PET-OMat-S (machine-learned potential) predicts that AlB2-type tantalum diboride [P6/mmm] has a volume of 9.2 Å³ per atom. Experiment gives it a volume of 8.90 Å³/atom (diffraction).
PET-MAD-S 1.6 (machine-learned potential) gives tetragonal RuGa₂ [P4/mmm] a bulk modulus of 120 GPa.
r²SCAN+SOC gives Hf3Pd2Al3 [P-62m] an energy of formation of -0.56 eV per atom.
HSE06 gives tetragonal BiO₂ (bismuth dioxide) [I4₁/amd] a calculated band gap of 0.00 eV. As measured, BiO2 (C2/c) has an optical gap of 2.0 eV (at an unstated temperature).
BLYP gives tetragonal Ca₂LuPd₇P₃ [I4̄m2] a density of states within about 0.4 eV of the Fermi level of 0.359 states/eV per atom.
r²SCAN gives orthorhombic Ru₄CoCu₃Al₈ [Amm2] a density of 6.984 g/cm³, a mean distance to the nearest neighbour of 2.527 Å, a lattice constant a of 3.000 Å, a lattice constant b of 5.875 Å, a lattice constant c of 23.47 Å and a mean distance from the Co site to its 8 nearest neighbours of 2.512 Å.
LDA gives tetragonal MnNiAl₂ [P4/mmm] a net moment of 0.54 μB per atom. In experiments on Ni0.5Mn0.5Al (alloy, Pm-3m), the saturation moment per atom is 0.385 μB (4 K, vibrating sample magnetometry).
r²SCAN gives wurtzite indium nitride a density of 6.839 g/cm³, a mean distance to the nearest neighbour of 2.164 Å, a lattice constant a of 3.551 Å, a lattice constant c of 5.729 Å and a shortest distance from In to another atom of 2.164 Å. As measured, InN (P63mc) has a density of 6810 kg/m³ (wurtzite, 300 K) and a = 3.533, c = 5.693 Å (hexagonal).
SOGGA predicts that tetragonal CoPt₄Cu₃ [I4/mmm] has a volume of 13.1 Å³ per atom.
r²SCAN+D3(BJ) gives C3H6N8 [P-1] (+2% biaxial strain in the (001) plane) a volume of 8.6 Å³ per atom. Experimentally, unstrained C3H6N8 (P-1) has a volume of 8.57 Å³/atom (150 K, diffraction).
r²SCAN+D3(BJ) predicts that hexagonal La₂Cu₂PbSn [P6̄m2] has an energy of formation of -0.58 eV per atom.
LDA predicts that orthorhombic Sc₃Ga₂Al₃P₈ [Cmm2] (+1.6% biaxial strain parallel to (001)) has a mean electron mass of 0.32 electron masses.
r²SCAN predicts that tetragonal Nb₃Au₂ [I4/mmm] has a volume of 17.7 Å³ per atom. When it is measured, the volume is 17.34 Å³/atom (diffraction).
HISS predicts that Ba2CdS3 [Pnma] has a calculated band gap of 3.40 eV.
LDA gives an ultrathin sheet of CdSn₅O₆ (under an in-plane biaxial strain of -0.8%) (remark: doubtful) an electron affinity of 3.70 eV.
WC gives tetragonal FeRh₂Ga [P4/mmm] a net moment of 1.04 μB per atom.
PET-OMat-S (machine-learned potential) gives tetragonal VPd₅Si [P4/mmm] a lowest optical phonon at the zone centre (negative if imaginary) of 96.44 cm⁻¹.
r²SCAN gives trigonal Ta₃Cr₂Mo₄ [P3̄m1] (ε_[11̄00] = +2.25%, uniaxial) a calculated band gap of 0.00 eV.
PBEsol predicts that B2Al2P3Sb [Cm] (remark: doubtful) has a mean electron mass of 0.38 electron masses.
PET-OMat-S (machine-learned potential) predicts that GeSi7C2 [Cm] has a shear modulus (Hill average) of 74.79 GPa, a Young's modulus (Hill average) of 183.0 GPa, a Poisson's ratio (Hill average) of 0.223, a Vickers hardness (empirical estimate) of 11.29 GPa, a longitudinal speed of sound in a polycrystal of 8.370 km/s and a transverse speed of sound in a polycrystal of 4.997 km/s.
HSEsol gives NbAs [I41md] (-0.75% uniaxial strain along [110]) a volume of 16.8 Å³ per atom. Experimentally, unstrained NbAs (I41md) has a volume of 17.39 Å³/atom (diffraction).
r²SCAN predicts that triclinic C₂₀H₂₀F₆O₄PS₁₂ [P1̄] (P = 1.5 GPa) has a calculated band gap of 0.00 eV.
PBEsol predicts that MnZn [P4/mmm] has a longitudinal speed of sound in a polycrystal of 5.076 km/s, a transverse speed of sound in a polycrystal of 2.810 km/s and an elastic Debye temperature of 399.4 K.
PBEsol gives trigonal Ta₃V₂CN₄ [P3m1] a volume of 9.9 Å³ per atom.
PBEsol gives tetragonal Ti₃VRh₄ [I4/mmm] a net moment of 0.20 μB per atom.
PBEsol predicts that orthorhombic TiNb₅Ga₂C₂ [Amm2] (keeping the Zr₅TiGa₂C₂ lattice) has an elastic Debye temperature of 389.2 K.
PBEsol predicts that MgZnSn2P4O16 [C2/m] has a volume of 11.5 Å³ per atom.
rVV10 predicts that trigonal FeSi₂C₆P₆ [P3̄1m] has a calculated smallest direct gap of 0.515 eV.
PBEsol gives tetragonal Hf₃FeIr₂ [P4/mmm] (keeping the Hf₃FeCo₂ lattice) a mean distance to the nearest neighbour of 2.672 Å and a mean distance from the Ir site to its 8 nearest neighbours of 2.717 Å.
MS-B86bl gives cubic VTaMoIr [F4̄3m] an energy of formation of -0.37 eV per atom.
SevenNet-l3i5 (machine-learned potential) gives tetragonal RuRhCo₂Al₄ [I4/mmm] a shear modulus (Hill average) of 81.78 GPa, a Young's modulus (Hill average) of 216.1 GPa, an elastic constant C11 of 318.5 GPa, an elastic constant C12 of 133.4 GPa, an elastic constant C13 of 157.7 GPa and an elastic constant C33 of 282.2 GPa.
PBEsol predicts that orthorhombic Ti₃Rh₅Al₄ [Pmm2] (keeping the Ti₃Co₅Al₄ lattice) has a density of states within about 0.4 eV of the Fermi level of 0.546 states/eV per atom.